HSE run on Ge2SbBiSe5 in P3m1, #156, nanosheet, number of layers: 1 finished: calculated lowest direct band-gap energy E_dir = 1.071 eV
r²SCAN run on zinc tin nitride (ZnSnN2) in P3m1, #156, (11-20) surface plane, 6.8 Å thin film finished: calculated lowest direct band-gap energy E_dir = 0.285 eV
GGA-PBE run on HZO (HfZrO4) in P2_1/m, #11, (0 1 0) surface plane, 3.6 Å thin film finished: calculated lowest direct band-gap energy E_dir = 3.817 eV
PBE+D3(BJ) run on CdZnS2 in P3m1, #156 finished: calculated lowest direct band-gap energy E_dir = 1.455 eV
HSE run on beryllium telluride (BeTe) in F-43m, #216, (1 1 0) surface plane, 7.9 Å thin film finished: calculated lowest direct band-gap energy E_dir = 3.083 eV; vs experiment: bulk BeTe (F-43m): smallest direct gap = 4.1 eV (298 K)
GGA-PBEsol run on Hg2SSe in P3m1, #156, (11-20) surface plane, 8.5 Å thin film finished: calculated lowest direct band-gap energy E_dir = 0.838 eV
vdW-DF-cx run on MgS2 in R-3m, #166 finished: calculated lowest direct band-gap energy E_dir = 1.091 eV
DFT-LDA run on MgCdTe2 in R3m, (11-20) surface, 9.3 Å film finished: calculated lowest direct band-gap energy E_dir = 1.728 eV
HSEsol run on TiO2, (110) film, about 12 Å thick finished: calculated lowest direct band-gap energy E_dir = 3.767 eV
HSE06@PBE run on wurtzite cadmium selenide, (10-10) surface plane, 7.6 Å thin film finished: calculated lowest direct band-gap energy E_dir = 2.051 eV; vs experiment: bulk CdSe (hexagonal, P63mc): band gap = 1.8 eV
HSEsol run on cuprous oxide (Cu2O) in Pn-3m, #224, (1 1 1) surface plane, 7.3 Å thin film finished: calculated lowest direct band-gap energy E_dir = 2.002 eV; vs experiment: bulk Cu2O (Pn-3m): band gap = 2.0 eV (0 K)
HSE06@PBE run on MgZnCl4 in C2/m, #12, nanosheet, number of layers: 1 finished: calculated lowest direct band-gap energy E_dir = 6.145 eV
PBE0@PBE run on Sb2STe2 in R3m, sheet, 2 layers finished: calculated lowest direct band-gap energy E_dir = 1.149 eV
GLLB-SC run on ScAlN2 in P3m1 finished: calculated lowest direct band-gap energy E_dir = 5.680 eV
MS2 run on Ba2HfO4 in I4/mmm, #139 finished: calculated lowest direct band-gap energy E_dir = 3.827 eV
HSE06@PBE run on MgZnO2 in P3m1, (11-20) surface, 4.9 Å film finished: calculated lowest direct band-gap energy E_dir = 3.871 eV; vs experiment: MgZnO2 (alloy, P63mc): band gap = 4.5 eV (film)
HSE run on Ge2BiSbTe5 in Cm, (010) surface, 12.3 Å film (remark: doubtful: the step to a band edge, which was taken from another method's bands, may not hold here) finished: calculated lowest direct band-gap energy E_dir = 1.193 eV
HSE06@PBE run on CdZnO2 in Pmn21, (100) surface, 5.1 Å film finished: calculated lowest direct band-gap energy E_dir = 2.547 eV
DFT-LDA run on β-H2CdO2, nanosheet, number of layers: 1 finished: calculated lowest direct band-gap energy E_dir = 2.329 eV
GGA-PBE run on PbSnO2 in Imma, (110) surface, 7.9 Å film finished: calculated lowest direct band-gap energy E_dir = 1.861 eV
GGA-PBEsol run on 2H-germanium, (11-20) surface plane, H-capped slab of thickness 12.0 Å finished: calculated lowest direct band-gap energy E_dir = 0.934 eV
HSE06@PBE run on orthorhombic tantalum(V) nitride, (0 0 1) surface plane, 10.2 Å thin film finished: calculated lowest direct band-gap energy E_dir = 2.579 eV
r²SCAN+D4 run on wurtzite gallium nitride in P6_3mc, #186, (10-10) surface plane, 5.5 Å thin film finished: calculated lowest direct band-gap energy E_dir = 2.275 eV; vs experiment: bulk GaN (wurtzite, P63mc): band gap = 3.45 eV (298 K)
HSE06@PBE run on WMoS4 in Pm, #6 finished: calculated lowest direct band-gap energy E_dir = 2.126 eV; vs experiment: Mo0.5W0.5S2 (alloy, 2H, P63/mmc): smallest direct gap = 1.94 eV (80 K, reflectance spectroscopy)
GGA-PBE run on cubic lithium sulfide, (1 1 0) surface plane, 8.1 Å thin film finished: calculated lowest direct band-gap energy E_dir = 3.573 eV
GGA-PBE run on karrooite (magnesium dititanate) in Cmcm, #63, (0 0 1) surface plane, 15.0 Å thin film finished: calculated lowest direct band-gap energy E_dir = 2.629 eV; vs experiment: bulk MgTi2O5 (Cmcm): band gap = 3.6 eV (298 K)
r²SCAN+D3(BJ) run on alpha-cristobalite silica in P4_12_12, #92, (0 0 1) surface plane, 8.7 Å thin film finished: calculated lowest direct band-gap energy E_dir = 4.184 eV; vs experiment: bulk SiO2 (P42/mnm): optical gap = 8.75 eV (single crystal, 290 K, optical absorption threshold)
HSE run on SnGe3Te4 in Cm, #8, (0 1 0) surface plane, 6.3 Å thin film finished: calculated lowest direct band-gap energy E_dir = 0.885 eV
HSE06@PBE run on SnSSe in Pm, #6 finished: calculated lowest direct band-gap energy E_dir = 1.484 eV
DFT-LDA run on AlGaAs2 in Cm, #8, (0 1 0) surface plane, 11.9 Å thin film finished: calculated lowest direct band-gap energy E_dir = 1.499 eV
HSE06@PBE run on sodium oxide (Na2O) in Fm-3m, #225, (1 1 1) surface plane, 19.2 Å thin film finished: calculated lowest direct band-gap energy E_dir = 3.060 eV
PBEsol+D3(BJ) run on 4H-cadmium iodide in P6_3mc, #186, nanosheet, number of layers: 1 finished: calculated lowest direct band-gap energy E_dir = 2.623 eV; vs experiment: CdI2 (P63mc): smallest direct gap = 3.8 eV (at an unstated temperature, by optical reflectivity, on a single crystal)